[DFT (r2SCAN)] Zr4N5 [C2/m], (201) surface (remark: on (201), next to N and Zr): H₂ dissociation barrier relative to the adsorbed molecule at the r2SCAN level = 0.65 eV, r2SCAN H₂(g) dissociative chemisorption barrier = 0.495 eV, ETS(H₂ dissociation, r²SCAN) = 0.50 eV
[r2SCAN+rVV10] cubic Tl₆CdBr₈ [Fm3̄m, no. 225]: formation enthalpy = -0.9 eV per atom
[r2SCAN+rVV10] orthorhombic Li₃AlGeO₅ [Pna2₁, no. 33]: magnetic moment = 0.0 μ_B/atom
[hybrid DFT (HSE06)] Ba5As2O2 [C2/m]: computed Eg (direct) = 1.76 eV, computed band gap with SOC = 1.70 eV
[r2SCAN+rVV10] hexagonal KHg(NO₃)Cl₂ [P6₃/mmc, no. 194]: formation enthalpy = -1.0 eV per atom
[r2SCAN+rVV10] orthorhombic ordered Sc₀.₅Al₀.₅N [Pmc2₁, no. 26]: formation enthalpy = -1.8 eV per atom
[DFT (r2SCAN)] CuHg2AlTe4 [Pmn21]: shear modulus G = 19 GPa, Young's modulus of elasticity = 49 GPa
[hybrid DFT (HSE06)] rhombohedral barium carbodiimide [R3̄m, no. 166]: computed Eg (direct) = 5.06 eV, computed band gap with SOC = 3.98 eV, density ρ = 3.60 g/cm^3, energy above the convex hull of competing phases = -476 meV/atom; vs experimental value: BaCN2 (orthorhombic, Pn21a or Pnma): density = 3.11 g/cm³ (single crystal, X-ray density, X-ray diffraction)
[DFT (r2SCAN)] hexagonal CoIr [P6̄m2, no. 187]: √⟨v_F²⟩ = 5.21 10⁵ m/s, intraband plasma frequency for a-axis polarisation = 6.75 eV, ωp,b = 6.75 eV, c-axis plasma frequency = 5.24 eV
[r2SCAN+rVV10] Cd2ZnTe2Se [Cmc21], interstitial Cu: relaxation volume of one Cu interstitial = 18.7 Å^3, change in the cell's net magnetic moment due to a single copper interstitial = 0.00 μ_B
[r2SCAN+U] triclinic Sr₅La₅CuNi₄O₂₀ [P1, no. 1] (remark: the magnetic order is undecided): largest atom-resolved magnetic moment = 1.29 μ_B, magnetization = 0.05 T, abs((N_↑ − N_↓)/(N_↑ + N_↓)) at EF = 100 %
[hybrid DFT (HSE06)] triclinic Al₁₅ZrW₈O₄₈ [P1, no. 1]: formation enthalpy = -2.6 eV per atom
[r2SCAN+rVV10] tetragonal LaAgSb₂(101) [P4/nmm, no. 129]: surface formation energy = 1.0 J/m²
[hybrid DFT (HSE06)] orthorhombic Ca₃Zr₂O₇ [Cmc2₁, no. 36]: computed Eg (direct) = 5.76 eV, computed band gap with SOC = 5.64 eV
[hybrid DFT (HSE06)] tetragonal ZrTe₄ [P4/mcc, no. 124]: computed E_gap = 0.0 eV
[DFT (r2SCAN)] orthorhombic YRhSi [Pnma, no. 62]: density ρ = 6.77 g/cm^3, energy above the convex hull of competing phases = -8 meV/atom, atomization energy per atom = 5.85 eV per atom, total DOS at the Fermi energy = 0.42 per eV per atom
[r2SCAN+rVV10] rhombohedral Hf₄N₃ [R3m, no. 160]: density ρ = 13.65 g/cm^3, energy above the convex hull of competing phases = 53 meV/atom, atomization energy per atom = 7.60 eV per atom, total DOS at the Fermi energy = 0.37 per eV per atom
[hybrid DFT (HSE06)] tetragonal chromium(III) tantalate [I4₁md, no. 109]: computed E_gap = 4.0 eV; vs experimental value: CrTaO4 (alloy, P42/mnm): band gap = 2.82 eV (UV-vis diffuse reflectance)
[DFT (r2SCAN)] orthorhombic Hg₂ZnS₃ [Cmc2₁, no. 36], neutral Zn vacancy (V_Zn), at the Zn-rich extreme: formation energy = 3.6 eV
[DFT (r2SCAN)] rhombohedral RbZn₄P₃ [R3̄m, no. 166]: B0 = 56 GPa
[hybrid DFT (HSE06)] monoclinic Ga₂TeSe₂ [Cc, no. 9]: computed Eg (direct) = 1.15 eV, computed band gap with SOC = 1.09 eV
[r2SCAN, from the Fermi surface] orthorhombic OsAl₆ [Cmcm, no. 63]: average unscreened plasma frequency = 3.25 eV
[DFT (r2SCAN)] orthorhombic SrCu₅Ga₇ [Imm2, no. 44]: B0 = 93 GPa
[r2SCAN+rVV10] tetragonal Mg₂SnGeP₄ [I4̄, no. 82]: magnetic moment = 0.0 μ_B/atom